Simulation summary

Formula	Space group	Method	Volume [Å³ per atom]	measured
Hg2Nb9N8	R3m, #160	r²SCAN	12.3	-
Ni5PtZn2	I4/mmm, #139	BEEF-vdW	12.5	-
Li4Al4AsSe6Br	F-43m, #216	r2SCAN+rVV10	22.6	-
ordered PbZr0.75Ti0.25O3	Pm, #6	HSE06	14.1	-
Cs2AgSbBr6 double perovskite	Fm-3m, #225	r2SCAN+rVV10	34.5	-
MgNiAl2	P4/mmm, #123	r²SCAN	15.1	-
Hf5Sb3As	P63/mcm, #193	r²SCAN	20.6	-
BaVO3Br	Pnma, #62	r2SCAN0	23.6	-
RbPd2Sb2	C2/m, #12	r2SCAN+rVV10	27.7	-
SiC	P-3m1, #164	r²SCAN	10.4	SiC (R3m): volume = 10.35 Å³/atom (diffraction)
GaSb2	R3m, #160	r2SCAN+rVV10	29.4	-
Ba16CuAl6NbSb8S40	Cm	HSEsol	26.3	-
TiS2	Pnma, #62	r2SCAN+rVV10	19.1	TiS2 (C2/m): volume = 39.12 Å³/atom (diffraction)
HfTa3	Fm-3m	r2SCAN+rVV10	18.7	-
MgBeSi2O3N2	P63/mmc, #194	r²SCAN	9.7	-
CmHf16V(CN2)9N18	P3, #143	r²SCAN	12.4	-